Simulation summary

ZrTa$_4$C$_5$ (zirconium tantalum carbide) (C2/m), under biaxial strain of +2.4% in the (001) plane by DFT (r2SCAN) → longest distance from Zr to its first shell of neighbours 2.349 Å, strain normal to the (001) plane -1.174 %
CsCl-type rubidium iodide, under biaxial strain of -1% in the (001) plane by DFT (PBEsol) → volume 40.6 Å³/atom; vs experimental value: unstrained RbI (Fm-3m): volume 49.47 Å³/atom (diffraction)